DFT results

With PBEsol, we obtain for Hf2Zr3VN6 in P-62m, No. 189 a V/N of 11.1 Å3/atom.
Calculations on YTi2Rh3 in P4/mmm with r2SCAN+SOC yield a V/N of 16.5 Å3/atom.
With PET-OMAD-S (machine-learned potential), we obtain for BaBeAsH in P3m1, No. 156 a V/N of 17.9 Å3/atom.
With MACE-MPA-0 (machine-learned potential), we obtain for BaCaAg4Sn4 in Cmmm a V/N of 26.4 Å3/atom.
Calculations on IrAg2Cu3 in P2/m, No. 10 with HSE06 yield a V/N of 14.1 Å3/atom.
With LDA, we obtain for Ga2SeS in P3m1 (+1% uniaxial strain along [1-100]) a V/N of 22.2 Å3/atom.
With PET-OMat-S (machine-learned potential), we obtain for Sc3CoNi2 in P4/mmm, No. 123 a V/N of 15.7 Å3/atom.
With OFR2, we obtain for Sc2PBi in P63/mmc, No. 194 (+1% (11-20) biaxial strain) a V/N of 22.3 Å3/atom.
Calculations on La2PtTe in R-3m, No. 166 with LDA yield a V/N of 29.2 Å3/atom.
Calculations on rutile stannic oxide (+3.6% (110) biaxial strain) with r2SCAN yield a V/N of 12.8 Å3/atom. Measurements on unstrained SnO2 (P42/mnm) find a volume of 11.92 Å³/atom (diffraction).
Calculations on GaIn2As2Sb in I-4m2, No. 119 with PET-OMAD-S (machine-learned potential) yield a V/N of 28.3 Å3/atom.
Calculations on Ni3InSn2 in P6/mmm, No. 191 (+3% (0001) biaxial strain) with SG4 yield a V/N of 17.5 Å3/atom.
With r2SCAN, we obtain for Mg2PbSe3 in C2/m, No. 12 a V/N of 23.4 Å3/atom.
Calculations on BaAu2SiTe3Se in P1, No. 1 (uniaxial strain ε = -0.8% along [100]) with PBEsol yield a V/N of 29.7 Å3/atom.
Calculations on NaScS2 in R3m with PBEsol yield a V/N of 20.0 Å3/atom.
With LDA, we obtain for AlCu in P6/mmm, No. 191 (uniaxial strain ε = +2.4% along [1-100]) a V/N of 14.6 Å3/atom. Experimentally, unstrained AlCu (C2/m) has a volume of 14.03 Å³/atom (diffraction).